DFT results

trigonal GeSi₅C₅Sn (#156) (ε_biax = +2.4% in the (0001) plane) was studied in DFT-LDA, where its density of electronic states g(E) within roughly 0.4 eV on either side of the Fermi level equals 0.165 states/eV per atom. orthorhombic Zr₃N₂O₃ (#36) was studied in r2SCAN meta-GGA (remark: doubtful), where its harmonic mean of the directional hole effective masses equals 1.844 mₑ. rhombohedral TaCu₃Se₃S (#160) was studied in DFT (PBEsol), where its formation enthalpy equals -0.52 eV atom⁻¹. orthorhombic Nb₃Ta₂N₅ (#38) was studied in DFT (PBE) (remark: doubtful), where its density of electronic states g(E) within roughly 0.2 eV on either side of the Fermi level equals 0.069 states/eV per atom. rhombohedral BiSb₃Se₂Te₄ (#160) was studied in rev-vdW-DF2, where its cell volume per atom equals 31.2 Å^3/atom. Within DFT (PBE), rock-salt zirconium nitride (#225) (uniaxial [001] strain of -0.8%) is found to have a cell volume per atom of 12.1 Å^3/atom. Experiment gives unstrained ZrN (Fm-3m) a volume of 11.99 Å³/atom (diffraction). tetragonal AlAuO₂ (#123) was studied in PBE+D3(BJ), where its cell volume per atom equals 12.6 Å^3/atom. rhombohedral LiNO₃ (lithium nitrate) (#167) was studied in r2SCAN meta-GGA, where its mass density equals 2.454 g/cm3, its average distance from each atom to its closest neighbor equals 1.431 angstrom, its lattice parameter a equals 4.664 angstrom, its unit-cell parameter c equals 14.86 angstrom and its average distance from the Li site to its 6 nearest neighbors equals 2.121 angstrom. Experiment gives LiNO3 (R-3c) a density of 2.38 g/cm³ (given as specific gravity) and a = 4.692, c = 15.22 Å. orthorhombic Ni₂Sb₃O₇ (#36) was studied in PBE+U, where its formation enthalpy equals -1.43 eV atom⁻¹. Within r2SCAN meta-GGA, triclinic V₅Sr₆O₁₅ (#1) is found to have a largest atomic spin magnetic moment of 1.480 μB. Within DFT (PBEsol), trigonal Cd₄CaSrSb₄ (#164) is found to have a cell volume per atom of 28.8 Å^3/atom. Within r2SCAN meta-GGA, HfCrO4 (P21/c) is found to have a largest atomic spin magnetic moment of 2.090 μB. CuAu-ordered GaInSb2 (P-4m2) (at 1.5 GPa) was studied in r2SCAN0, where its theoretical direct band gap equals 1.395 eV. As measured, Ga0.5In0.5Sb (alloy, F-43m) at ambient pressure has a band gap of 0.34 eV. monoclinic Ga₂In₂SiO₈ (#12) was studied in SevenNet-0 (machine-learned potential) (remark: without LO-TO splitting), where its highest optical phonon frequency at Γ equals 838 cm^-1. Within DFT (PBEsol), PbSi4C5 (I-4m2) is found to have a cell volume per atom of 11.6 Å^3/atom. Within HSE03, a sheet of BiSbTe₃ is found to have an E_vac − E_CBM of 4.46 eV.